First-principles data

1. CaIn2Bi in P4/mmm, (110) surface: r2SCAN+rVV10 vacuum work function 3.86 eV
2. AlMg<sub>2</sub>Sc in Pmmm: r2SCAN, quasi-harmonic to first order r²SCAN orientation-averaged coefficient of linear thermal expansion at room temperature 15.3 ×10⁻⁶ K⁻¹, r²SCAN mean coefficient of linear thermal expansion (CLTE) between 300 and 1000 K 16.5 ×10⁻⁶ K⁻¹, average Grüneisen parameter at room temperature (r2SCAN) 1.398, r2SCAN thermal pressure coefficient at room temperature 2.61 MPa/K
3. Ba<sub>2</sub>BiO<sub>6</sub>Sc(1 0 0) surface in Fm-3m: r2SCAN surface formation energy 1.11 J/m²
4. Sr2PdGa in R3m: r2SCAN ratio of the two largest principal plasma energies (smaller/larger) 1, solar-weighted absorptance of a planar surface 34 %, daylight transmittance at a film thickness of 10 nm 58 %, LSPR quality factor −ε′/ε″ (λ = 633 nm) 1.35, R(633 nm) 64 %, reflectivity difference ΔR between polarisations at λ = 633 nm 32 points
5. SiTeS in P21/c, temperature: 300, mass of: Si, mass: 72.6: Boltzmann equation in r2SCAN+D4, with Si's mass set to 72.6 relative coherence contribution to the lattice thermal conductivity at room temperature (BTE, r2SCAN, one element's mass changed) 2.94 %, r2SCAN BTE 4ph share of heat-carrying phonon scattering at room temperature with mass substitution on one element 15.4 %, phonon mean free path at 50% cumulative lattice thermal conductivity at room temperature (BTE, r2SCAN, one element's mass changed) 20.8 nm, lattice thermal conductivity along the a axis at room temperature from the Boltzmann transport equation in r2SCAN with the atomic mass of one element changed 0.86 W/(m K), phonon thermal conductivity along the b axis at room temperature from r²SCAN Boltzmann transport calculations with the mass of one atomic species modified 1.50 W/(m K), c-axis lattice thermal conductivity at room temperature from the Boltzmann transport equation in r2SCAN with the atomic mass of one element altered 2.89 W/(m K)
6. AlFe<sub>2</sub>O<sub>4</sub> spinel in Fd-3m: r2SCAN+U ρ<sub>calc</sub> 4.72 g/cm³, formation energy ΔE<sub>cp</sub> relative to the most competing phases 63 meV atom⁻¹
7. La<sub>2</sub>SnTe in I4<sub>1</sub>/amd, temperature: 300: Boltzmann equation in r2SCAN mean relative phonon linewidth at room temperature (r2SCAN) 0.4 %, off-diagonal fraction κ<sub>OD</sub>/κ<sub>L</sub> at room temperature (BTE, r2SCAN) 2.37 %
8. Si<sub>4</sub>Y<sub>2</sub>Zr<sub>3</sub>(1 0 3) surface in P4<sub>1</sub>2<sub>1</sub>2: r2SCAN surface formation energy 1.82 J/m²
9. As<sub>2</sub>Ga<sub>2</sub>Sr in P2/m: derived from AMSET without the carriers' screening of phonons (r2SCAN's bands fitted to HSE06's, with spin-orbit coupling), and from the phonons' Boltzmann equation (r2SCAN) n-type zT_max at 600 K with κ<sub>lat</sub> extrapolated from 300 K 0.279
10. As<sub>16</sub>S<sub>17</sub>(1 1 0) surface in P2: r2SCAN+rVV10 surface formation energy 0.14 J/m²
11. rock salt CdS: HSE06+D3 volume 19.4 Å³ per atom [experimental value: CdS (F-43m): volume 24.81 Å³/atom (diffraction)]
12. α-CsHF2 in I4/mcm: rev-vdW-DF2 ρ<sub>calc</sub> 3.89 g/cm³, formation energy ΔE<sub>cp</sub> relative to the most competing phases -46 meV atom⁻¹ [experimental value: density 3.86 g/cm³ (tetragonal, 298 K)]
13. GdNO<sub>4</sub> in P-42<sub>1</sub>m: HSE06 enthalpy of formation -1.62 eV per atom
14. Gd<sub>5</sub>O<sub>12</sub>Y<sub>3</sub> in I2<sub>1</sub>2<sub>1</sub>2<sub>1</sub>, temperature: 300, grain: 20, mass of: Y, mass: 157.2: Boltzmann equation in r2SCAN, with Y's mass set to 157.2 (remark: without scattering by spins) directionally averaged κ<sub>L</sub> at room temperature from the r2SCAN phonon BTE with one element's mass altered 10.91 W/(m K), lattice thermal conductivity along the most conductive direction at room temperature (BTE, r2SCAN, atomic mass of one element changed) 11.02 W/(m K), r2SCAN BTE phonon thermal conductivity κ<sub>ph</sub> in the direction of poorest heat conduction at room temperature, with one element assigned a different mass 10.80 W/(m K), κ<sub>lat</sub> anisotropy ratio (max/min) at room temperature from the r2SCAN phonon BTE with mass substitution on a single element 1.02, direction-averaged κ<sub>L</sub> at room temperature without isotope scattering (r2SCAN phonon BTE, modified atomic mass for one element) 10.96 W/(m K), lattice thermal conductivity along the a axis at room temperature from the Boltzmann transport equation in r2SCAN with the atomic mass of one element changed 11.02 W/(m K)
15. Ag<sub>6</sub>Br<sub>8</sub>Hg in Fm-3m: HSE06 theoretical VBM–CBM gap 1.96 eV
16. MgMnTe2 in I-42d: derived from displacements and Berry phases for the dielectric response (r2SCAN) mean polar phonon frequency 210 1/cm